Computed values

Compound; Symmetry; System; Functional; Result; experiment
alpha-Ti; P63/mmc; +2.4% biaxial strain in the (0001) plane; DFT (LDA); mean atomic volume 17 Å^3/atom; unstrained Ti (P63/mmc): volume 17.64 Å³/atom (diffraction)
dibismuth tritelluride (Bi₂Te₃); R3̄m; -1.2% (0001) biaxial strain; PBE+D3(BJ); ε_⊥ (normal to the (0001) plane) 1.272 %; -
LuPrSn₆; P4/mmm; -; DFT-r2SCAN; magnetic moment 0.3 μ_B/atom; -
Ta₄WTi₂C₇; Cm; -0.8% (001) biaxial strain; DFT-PBE; mean atomic volume 11 Å^3/atom; -
Pb2Si3C4Ge; R3m; on the lattice of Sn2Si3C4Ge; DFT (LDA); D(E) averaged from about 0.2 eV below to about 0.2 eV above E_F 0.200 states/eV per atom; -
RuSe2; P-3m1; -; LDA (VWN); "D(E) averaged from about 0.2 eV below to about 0.2 eV above E_F 1.240 states/eV per atom; mean Fermi velocity ⟨v_F⟩ 2.882 10⁵ m/s"; -
CdZn₄Se₅; R3m; -; LAK; m_h* (harmonic average over directions) 0.447 m_0; -
NbTi₃C₄; R3̄m; +2% (0001) biaxial strain; DFT (LDA); mean atomic volume 10 Å^3/atom; -